TPSS gives NbW5IrPt in Pmm2, orthorhombic a calculated Eg of 0.00 eV.
DFT-HSE06 gives CaBi2SnO6 in R-3 (-1.5% biaxial strain in the (0001) plane) a calculated Eg of 3.82 eV.
PBE0@PBE gives HfSnSe4 in I-4, tetragonal (same cell size and shape as HfSnS4) a calculated Eg of 2.53 eV.
DFT-PBE predicts that ordered CdSi0.5Ge0.5O3 in R3, rhombohedral has a calculated Eg of 1.80 eV.
DFT-PBEsol predicts that BaCr2Bi2O in P4/mmm has a calculated Eg of 0.00 eV.
r2SCAN+D3(BJ) predicts that Hf2ZrTaSe8 in P2/m (-0.5% uniaxial strain along [010]) has a calculated Eg of 0.00 eV.
DFT (LDA) gives BaSr2Ti3O9 in P4/mmm, tetragonal (-1.5% [110] uniaxial strain) a calculated Eg of 1.69 eV.
PBE0@PBE gives GeSi2O6 in C2 (+0.75% biaxial strain in the (001) plane) a calculated Eg of 7.24 eV.
optB88-vdW predicts that YNbAs2Cl2 in P-6m2 (on the lattice of BiNbAs2Cl2) has a calculated Eg of 0.00 eV.
DFT-HSE06 gives CuAlF4 in Cmmm, orthorhombic a calculated Eg of 2.92 eV.
GFN1-xTB (tight binding) gives Si2GeN4 in P2_1/m, monoclinic (+2.4% (100) biaxial strain) a calculated Eg of 3.26 eV.
WC predicts that Si7C in C2/m, monoclinic (+2.25% (001) biaxial strain, out-of-plane dimension fixed) has a calculated Eg of 0.00 eV.
GW (G0W0@PBE) gives NaLi2H3 in P-3m1, trigonal (-1% [11-20] uniaxial strain) a calculated Eg of 5.81 eV.
DFT-HSE06 gives a two-dimensional crystal of Hf2ZrSnSe8 (remark: doubtful: the step to a band edge, which was taken from another method's bands, may not hold here) a calculated Eg of 0.00 eV.
When unstrained AuZn (CsCl type, Pm-3m) is measured, the band gap is 0 eV (a metal, no gap). DFT-r2SCAN gives AuZn in Fd-3m, cubic (same cell size and shape as LiZn) a calculated Eg of 0.00 eV.
HSE06@PBE predicts that ordered In0.25Ga0.25Al0.5N in Pm, monoclinic (+2% (001) biaxial strain) has a calculated Eg of 2.62 eV.
HSE06@PBE predicts that B2NP in P-6m2, hexagonal (under 3 GPa pressure) has a calculated Eg of 0.65 eV.
HSE03 predicts that LiScFe2O4 in P4/mmm, tetragonal has a calculated Eg of 0.00 eV.
DFT-r2SCAN predicts that Sr2ZrSnO6 in P4/mmm has a calculated Eg of 3.46 eV.
As measured, unstrained Lu2Si2O7 (C2/m) has an optical gap of 7.15 eV (10 K, exciton peak in synchrotron VUV luminescence excitation). PBE0@PBE gives Lu2Si2O7 in C2/m, monoclinic (uniaxial ε_[100] = +2.4%, ε⊥ = 0) a calculated Eg of 7.19 eV.
DFT-r2SCAN predicts that MgCd4O5 in Cm (at 5 GPa) has a calculated Eg of 0.56 eV.
DFT-r2SCAN gives TiWCN in Pmm2, orthorhombic a calculated Eg of 0.00 eV.
DFT-r2SCAN gives Sr2TiSnO6 in P4/mmm a calculated Eg of 2.36 eV.
Experimentally, CuCrO2 (R-3m) has a band gap of 3.2 eV. HSE03 gives CuCrO2 in C2/m a calculated Eg of 3.04 eV.
DFT-PBEsol gives NbSiCSn in Cm, monoclinic a calculated Eg of 0.00 eV.
DFT-HSE06 predicts that ordered K0.5Li0.5BiO3 in R3m, rhombohedral has a calculated Eg of 0.00 eV.
DFT-PBE gives Ga4Bi3P in P-43m, cubic a calculated Eg of 0.00 eV.
In experiments on HfO2 (P21/c), the band gap is 5.8 eV (monoclinic). DFT-PBE gives monoclinic HfO2 a calculated Eg of 4.12 eV.
HSE06@PBE predicts that Si2CN4 in Aea2, orthorhombic (+1.2% (001) biaxial strain) has a calculated Eg of 5.75 eV.
DFT-HSE06 gives IrFeCTe in Pmn2_1, orthorhombic a calculated Eg of 0.00 eV.
DFT-PBE predicts that AlIn3O6 in R-3 has a calculated Eg of 1.78 eV.
DFT-PBE predicts that Co3Te4 in Fd-3m, cubic (+1% (001) biaxial strain) has a calculated Eg of 0.00 eV.